DFT results

* In3AlN4 (#6): HSE06 hybrid DFT computed largest gap near E_F 1.367 eV, computed electronic gap between occupied and empty levels 1.367 eV
* In3Ga2N5 (#8): HSE12s computed largest gap near E_F 1.118 eV, computed electronic gap between occupied and empty levels 1.118 eV
* InGa7Te2Se6 (#1), neutral antisite Se on the Te sublattice (next to 1 Ga and 2 In), calculated in a cell of 32 atoms: GW (G0W0 from r²SCAN) computed largest gap near E_F 1.230 eV, computed electronic gap between occupied and empty levels 1.230 eV
* Si4CGe3 (#5), Bi incorporated on the Ge sublattice (site 3 of 3), substitution level 1/24: WC computed largest gap near E_F 0.236 eV, computed electronic gap between occupied and empty levels 0.000 eV
* Sn4PtS9Se (#156): HISS computed largest gap near E_F 1.785 eV, computed electronic gap between occupied and empty levels 1.785 eV
* B1 lead sulfide, Mg incorporated on the Pb sublattice, 12.5% Mg doping: HSE06 hybrid DFT computed largest gap near E_F 0.776 eV, computed electronic gap between occupied and empty levels 0.776 eV; vs expt.: undoped PbS (Fm-3m): band gap = 0.41 eV (bulk)
* SrCa4S5 (#12): HSE06 hybrid DFT computed largest gap near E_F 3.413 eV, computed electronic gap between occupied and empty levels 3.413 eV
* α-manganese molybdate, Ga incorporated on the Mn sublattice (site 2 of 2), substitution level 1/4: r2SCAN meta-GGA (remark: not the ground state; doubtful: the cell may not be fully relaxed) computed largest gap near E_F 1.365 eV, computed electronic gap between occupied and empty levels 0.029 eV
* RuAgF6 (#163), Co incorporated on the Ru sublattice, substitution level 1/6: r2SCAN meta-GGA computed largest gap near E_F 0.678 eV, computed electronic gap between occupied and empty levels 0.030 eV
* Sr2ScRuO6 (#148), F incorporated on the O sublattice, substitution level 1/18: SOGGA (remark: not the ground state; doubtful: the moment doesn't fit the electron count, so bands are partly filled on this k-mesh) computed largest gap near E_F 0.990 eV, computed electronic gap between occupied and empty levels 0.000 eV
* Ba3SiO (#74), Ge incorporated on the Si sublattice, substitution level 1/6: TPSSh computed largest gap near E_F 0.328 eV, computed electronic gap between occupied and empty levels 0.328 eV; vs expt.: undoped Ba3SiO (orthorhombic inverse perovskite, Pnma): band gap = 0.62 eV (ceramic, 300 K, diffuse reflectance)
* AgNCO (#11): DSH computed largest gap near E_F 4.659 eV, computed electronic gap between occupied and empty levels 4.659 eV
* titanium disulfide (#141), Al incorporated on the Ti sublattice, substitution level 1/8: LAK computed largest gap near E_F 0.212 eV, computed electronic gap between occupied and empty levels 0.000 eV; vs expt.: undoped TiS2 (CdI2 type, P-3m1): band gap = 0.3 eV (single crystal)
* Rb2MnI6 (#225): MS1 (remark: doubtful: the moment doesn't fit the electron count, so bands are partly filled on this k-mesh) computed largest gap near E_F 0.502 eV, computed electronic gap between occupied and empty levels 0.000 eV
* K2NaI3 (#71), neutral Na vacancy defect, calculated in a cell of 30 atoms: HSE06 hybrid DFT computed largest gap near E_F 4.602 eV, maximum spin magnetic moment on a single atom 0.080 μB
* Cs2Al2As2O9 (P-1): HSE03 computed largest gap near E_F 5.640 eV, computed electronic gap between occupied and empty levels 5.640 eV
* Si6Ge5S (#8), pair in the close arrangement: SCAN computed largest gap near E_F 0.686 eV, computed electronic gap between occupied and empty levels 0.000 eV
* hexagonal rubidium hexafluorogermanate (#186), neutral native Rb interstitial, calculated in a cell of 36 atoms: r2SCAN meta-GGA computed largest gap near E_F 5.865 eV, computed electronic gap between occupied and empty levels 0.000 eV
* Ba3Sc2WO9 (#164), neutral O vacancy defect (next to 1 W), calculated in a cell of 30 atoms: HSE06 hybrid DFT computed largest gap near E_F 2.199 eV, computed electronic gap between occupied and empty levels 0.819 eV, total magnetic moment per cell 0.000 μB, maximum spin magnetic moment on a single atom 0.256 μB
* half-Heusler HfIrSb, Y incorporated on the Hf sublattice, substitution level 1/16: r²SCAN+D3(BJ) computed largest gap near E_F 1.410 eV, computed electronic gap between occupied and empty levels 0.000 eV
* bismuth tungstate (#136), F incorporated on the O sublattice (2-fold site), substitution level 1/24: HSE06 hybrid DFT computed largest gap near E_F 2.559 eV, computed electronic gap between occupied and empty levels 0.000 eV
* CaZnO2 (Pnma): r2SCAN meta-GGA computed largest gap near E_F 2.681 eV, computed electronic gap between occupied and empty levels 2.681 eV
* NaAg3S2 (#227), Cu incorporated on the Ag sublattice, substitution level 1/12: r²SCANh computed largest gap near E_F 1.869 eV, computed electronic gap between occupied and empty levels 1.869 eV
* Ga6P2As3Sb (Pmm2), Mg substituting for Ga (site 1 of 4), 1 in 12: HSE06 hybrid DFT computed largest gap near E_F 0.677 eV, computed electronic gap between occupied and empty levels 0.000 eV
* Ga7NAs6 (#119), In incorporated on the Ga sublattice (site 2 of 4), substitution level 1/14: HSE06 hybrid DFT computed largest gap near E_F 0.831 eV, computed electronic gap between occupied and empty levels 0.831 eV
* y-yttrium disilicate, Sn incorporated on the Y sublattice, substitution level 1/8: DFT (PBEsol) computed largest gap near E_F 2.674 eV, computed electronic gap between occupied and empty levels 0.088 eV
* LaAuOS (#67), Cl incorporated on the O sublattice, substitution level 1/8: HSE06 hybrid DFT computed largest gap near E_F 1.523 eV, computed electronic gap between occupied and empty levels 0.000 eV
* KRhTe2 (#160), Pt incorporated on the Rh sublattice, substitution level 1/7: r²SCAN+rVV10 computed largest gap near E_F 0.639 eV, computed electronic gap between occupied and empty levels 0.000 eV
* stannite Cu2ZnSiTe4 (I-42m): WC computed largest gap near E_F 0.201 eV, computed electronic gap between occupied and empty levels 0.201 eV; vs expt.: band gap = 1.47 eV (stannite, 300 K, direct)
* HgZn2SeTe2 (P3m1): HISS computed largest gap near E_F 0.782 eV, computed electronic gap between occupied and empty levels 0.782 eV
* glaserite-type K3ScV2O8: vdW-DF2 computed largest gap near E_F 2.852 eV, computed electronic gap between occupied and empty levels 2.852 eV
* zinc silicate-V, Ge incorporated on the Si sublattice, substitution level 1/4: HSE06 hybrid DFT computed largest gap near E_F 3.808 eV, computed electronic gap between occupied and empty levels 3.808 eV; vs expt.: undoped Zn2SiO4 (willemite, R-3): band gap = 5.4 eV